tetragonal Sc2MnPt9 [I4/mmm] (I4/mmm order with 67% unlike pairs) was studied in r2SCAN (remark: not the ground state), where its net magnetic moment μ equals 0.41 μ_B/atom.
Within optPBE-vdW, inverse Heusler Fe2CoSi [F-43m] is found to have a net magnetic moment μ of 1.24 μ_B/atom. In experiments on it, the saturation moment per atom is 1.22 μB (polycrystal, 5 K, SQUID magnetometry at 5 T).